| Crystal | Symmetry | Method | ωp,intra [eV] | lab value |
|---|---|---|---|---|
| Ca5Si7 | No. 189 | r²SCAN, from the optical spectrum | 2.56 | - |
| LaThN2 | No. 166 | r²SCAN, from the optical spectrum | 4.89 | - |
| TiTa2C3 | P-3m1 | r²SCAN, from the optical spectrum | 6.81 | - |
| Ba3CuZn3 | No. 44 | r²SCAN, from the optical spectrum | 3.12 | - |
| RhPdSn | No. 62 | r²SCAN, from the optical spectrum | 4.15 | - |
| Sc2BiTe | Pbcm | r²SCAN+rVV10, from the optical spectrum | 3.00 | - |
| NbTe4 | No. 124 | r²SCAN+rVV10, from the optical spectrum | 2.37 | - |
| MnP-type NiSi | - | r²SCAN, from the optical spectrum | 5.40 | plasma energy = 3.8 eV (Drude fit to optical constants) |